Calculated properties

InGaPAs (space group Pmm2), 1 + 1 superlattice; GW (G0W0@PBE); calculated band gap: 0.9 eV
CaMgSi (space group Pnma); GGA-PBE; unit cell dimension a: 7.466 Å; unit-cell edge length b: 4.443 Å; c lattice constant: 8.297 Å; mass density: 2.232 g/cc; average nearest-neighbor distance: 2.861 Å; mean nearest-neighbour (NN) distance of magnesium for a coordination number of 4: 2.785 Å [lab value: a = 7.441, b = 4.41, c = 8.292 Å (100 K, diffraction, on the paper's own axes)]
LiAgGa2O4 (space group P3m1), 2/2 superlattice; GGA-PBEsol; average volume per atom: 12 Å^3/atom
In6P5As (space group Cm); GGA-PBE; average volume per atom: 27 Å^3/atom